Simulation summary

Compound; Symmetry; Case; observed; Theory; Remark; Result
H6O2ICl; R3m; -1% (0001) biaxial strain; -; HSE12s; -; computed lowest direct bandgap 5.641 eV
Li3PSe3S; Cm; -; -; DFT-HSE06; -; computed lowest direct bandgap 3.119 eV
B2PSb; P-4m2; with the lattice vectors of B2PAs; -; GLLB-SC; -; computed lowest direct bandgap 0.946 eV
thortveitite-type In2Ge2O7; C2/m; +1.5% biaxial strain in the (001) plane; unstrained In2Ge2O7 (C2/m): band gap 4.43 eV; r2SCAN0; -; computed lowest direct bandgap 4.866 eV
scandium bismuth sulfide (ScBiS3); R3c; -; -; DFT-PBEsol; -; computed lowest direct bandgap 1.546 eV
scandium indium yttrium nitride (Sc2InY2N5); I4mm; -; -; DFT-HSE06; -; computed lowest direct bandgap 1.285 eV
wurtzite InN; -; -; band gap 0.67 eV (wurtzite, 300 K); DFT-HSE06; -; computed lowest direct bandgap 0.743 eV
Fr2AsOCl4F; I4mm; -0.8% uniaxial strain along [001]; -; DFT-r2SCAN; -; computed lowest direct bandgap 2.354 eV
gamma-P3N5; Imm2; -3% axial strain along [100] at fixed cross-section; -; GLLB-SC; -; computed lowest direct bandgap 5.656 eV
Ca5S4Se; C2/m; -; -; DFT (LDA); -; computed lowest direct bandgap 2.557 eV
sodium cadmium chloride (Na2CdCl4); Cmmm; -; -; WC; -; computed lowest direct bandgap 4.163 eV
barium bismuth niobium oxide (Ba2BiNbO6); C2/m; +0.8% uniaxial deformation along [001]; Ba2BiNbO6 (double perovskite, R-3): smallest direct gap 3.24 eV (film, UV-vis transmission and reflection); DFT-PBEsol; -; computed lowest direct bandgap 1.997 eV
Sc2C3N6; C2/m; -; -; SCAN; -; computed lowest direct bandgap 2.444 eV
lead tantalum oxide (PbTa2O6); C2/m; -; -; DFT-HSE06; -; "computed lowest direct bandgap 4.801 eV; G_H 49.58 GPa; aggregate Young's modulus Y (VRH) 128.0 GPa; isotropic Poisson ratio (VRH) 0.290; polycrystalline longitudinal sound velocity 4.520 km/s; isotropic aggregate V_S 2.457 km/s"
LaYCu2S4; P-3m1; -; -; M11; -; computed lowest direct bandgap 8.295 eV
potassium iridium selenide (KIrSe2); R-3m; -; -; WC; -; computed lowest direct bandgap 0.995 eV
cadmium zinc telluride (CdZnTe2); Pmm2; +1% (001) biaxial strain; -; RS-DDH; -; computed lowest direct bandgap 1.681 eV
cesium indium iodide (CsIn4I5); I4/m; -; -; LAK; -; computed lowest direct bandgap 2.192 eV
strontium magnesium lead telluride (Sr2MgPbTe4); P2/m; -; -; GW (G₀W₀@PBEsol); -; computed lowest direct bandgap 2.620 eV
ZnGeO3; R-3; with the lattice vectors of ZnHfO3; -; GW (G₀W₀@r2SCAN); -; computed lowest direct bandgap 2.630 eV
LuMoO4Cl; P-1; +1% (001) biaxial strain; -; optB88-vdW; -; computed lowest direct bandgap 2.998 eV
InGa3P3As; R3m; with the lattice vectors of InGa3P3Sb; -; DFT (LDA); -; computed lowest direct bandgap 0.247 eV
Rb2CsKAg4S4; C2/m; -; -; GW (G₀W₀@r2SCAN); -; computed lowest direct bandgap 1.280 eV
lithium barium antimonide (Li4BaSb2); R-3m; -; -; GW (G₀W₀@PBEsol); -; computed lowest direct bandgap 1.739 eV
Be2Zn2Se3Te; R3m; -; -; r2SCAN+rVV10; -; computed lowest direct bandgap 1.510 eV
rhombohedral WS2; -; applied [11-20]–[1-100] shear of +1.2%; unstrained WS2 (3R, R3m): smallest direct gap 2.06 eV (77 K, A exciton transition energy, exciton binding not added); HSEsol; -; computed lowest direct bandgap 2.417 eV
indium gallium aluminum oxide (InGaAl2O6); R-3; +1% uniaxial deformation along [0001]; -; DFT-PBEsol; -; computed lowest direct bandgap 3.337 eV
silver cadmium gallium selenide (AgCd2GaSe4); I-42m; with the lattice vectors of AgCd2InSe4; unstrained AgCd2GaSe4 (Pmn21): band gap 1.7 eV (293 K, optical absorption edge); optB88-vdW; doubtful: the gap is so narrow that the bands may be crossed or inverted; computed lowest direct bandgap 0.114 eV
CuGaGe2O6; R3; -; -; DFT-HSE06; doubtful; computed lowest direct bandgap 1.314 eV
silver zinc scandium selenide (AgZnScSe3); Cm; -; -; DFT-HSE06; -; computed lowest direct bandgap 2.279 eV
AtCl3; Cmc21; -; -; M05; -; computed lowest direct bandgap 3.291 eV
Li2S; Pnma; -1.5% biaxial strain in the (100) plane, other dimensions held; -; DFT-HSE06; -; computed lowest direct bandgap 5.140 eV